Computed values

| Compound | Space group | System | Functional | Remark | Result | measured |
|---|---|---|---|---|---|---|
| B2 GaRu | Pm$\bar{3}$m, No. 221 | P = 4.5 GPa | LDA | - | volume 13 Å³ per atom | GaRu (Pm-3m) at ambient pressure: volume = 13.64 Å³/atom (diffraction) |
| rutile stannic oxide | - | - | revPBE+D3 | - | volume 13 Å³ per atom | volume = 11.91 Å³/atom (diffraction) |
| beta-elemental tin | - | biaxially strained by +2.4% in the (001) plane | PBE | - | near-Fermi-level density of states (DOS, window half-width ≈ 0.2 eV) 0.485 states/eV per atom; mean Fermi velocity ⟨v$_{F}$⟩ 12.90 10⁵ m/s | - |
| magnesia | - | strained +2.25% in shear between [001] and [110] | PBE+D4 | - | elastic strain energy 2.183 meV per atom; tangential stress 3.312 GPa | - |
| TiNb2N3 | P-6m2 | - | r2SCAN | - | computed bandgap energy 0.0 eV | - |
| WV2Ru | Fm-3m | - | PBEsol | - | bulk modulus K 274 GPa | - |
| trigonal ZrSiC$_{2}$ | P3m1, No. 156 | - | PBEsol | - | density ρ 4.516 g cm⁻³; average nearest-neighbor distance ⟨d$_{NN}$⟩ 1.951 Å; lattice constant a 3.365 Å; cell length c 5.375 Å; average Zr-site bond length (4 nearest neighbors) 2.132 Å | - |
| rhombohedral hexaboron monoxide | R$\bar{3}$m, No. 166 | biaxially strained by -3% in the (0001) plane | PBEsol | without LO-TO splitting | highest Γ-point phonon frequency 1212 cm^-1 | - |